Q: What does HISS give for a (010)-oriented HgCd4S4Se surface (space group No. 44) (film 4.2 angstroms in thickness) (remark: doubtful: it includes the strain energy of another functional's geometry)?
A: The specific surface energy is 0.31 J/m^2.

Q: What does optB88-vdW give for a (001)-oriented Ga2Pt4Sr surface (space group No. 136) (film 10.0 angstroms in thickness) (remark: doubtful: it includes the strain energy of another functional's geometry)?
A: The specific surface energy is 1.57 J/m^2.

Task: estimate the HSEsol result for a (100)-oriented Ga3ZnCa surface (space group No. 107) (film 8.3 angstroms in thickness).
Answer: work function Φ 4.07 eV

Task: estimate the PBEsol result for a (100)-oriented Pt2CoRh6 surface (space group No. 12) (film 21.6 angstroms in thickness).
Answer: magnetic moment 0.31 μ_B/atom

Measurements on Al2GaN3 (alloy, P63mc) find a band gap of 4.87 eV (film, optical transmittance and reflectance).
Task: estimate the HSE06 result for neutral antisite Ga on the Al sublattice (GaAl) (site 2 of 2) in Al2GaN3 (space group No. 12) (supercell size: 48 atoms).
Answer: calculated widest DOS gap near the Fermi level E_F 4.114 eV and calculated electronic gap between occupied and empty levels 4.114 eV

Q: What does HSE06 give for In on the Bi site (InBi) in BiSc4Te3 (space group No. 139) (1 of 4 replaced)?
A: The substitution energy E_sub is 0.57 eV.

Q: What does HSE06 give for the (11-20) surface of Pb2SnSeTe2 (space group P3m1) (8.9 Å film)?
A: The calculated band gap E_g is 1.33 eV.

Q: What does r2SCAN give for Co substituting for Ir in Ca3Ir4Si4 (space group I-42m) (1 in 12)?
A: The a is 7.395 Å, the length of lattice vector c is 7.392 Å, the average distance from the dopant site to its 4 nearest neighbors is 2.304 Å and the relative change in mean atomic volume is -1.122 %.

Q: What does PBEsol give for Ni2PtMn (space group No. 119)?
A: The a is 3.622 Å and the length of lattice vector c is 7.312 Å.

Task: estimate the MS1 result for GeGa2Te4 (space group No. 82).
Answer: average volume per atom 34.1 Å³/atom

Task: estimate the r2SCAN result for a (10-11)-oriented film of AlFe3Ge (roughly 8 angstroms thick, using the ordered phase's crystallographic axes, outermost aluminum atoms replaced by zinc).
Answer: calculated band gap E_g 0.00 eV

Q: What does HSE06 give for Al4Co2Rh (space group No. 166) (remark: doubtful: it includes the strain energy of another functional's geometry)?
A: The heat of formation is -0.53 eV per atom.

Q: What does LAK give for ZrHfSi2 (space group No. 26) (remark: doubtful: it includes the strain energy of another functional's geometry)?
A: The energy of mixing ΔE_mix (reference states: HfSi and ZrSi, both in space group Pnma) is 2.008 meV atom⁻¹.

Task: estimate the r2SCAN+D3(BJ) result for Pt2HfS3Se3 (space group No. 156).
Answer: calculated widest DOS gap near the Fermi level E_F 0.541 eV and calculated electronic gap between occupied and empty levels 0.541 eV

Experiment gives AlP (F-43m) a formation enthalpy of -166.5 kJ/mol, or -0.8628 eV/atom (single crystal, 298 K).
Q: What does PBEsol give for wurtzite AlP (space group P63mc)?
A: The heat of formation is -0.57 eV per atom.

Q: What does PBEsol give for NiAg2Al5 (space group R3m)?
A: The lowest optical phonon frequency at Γ (imaginary shown as negative) is 43.29 cm-1.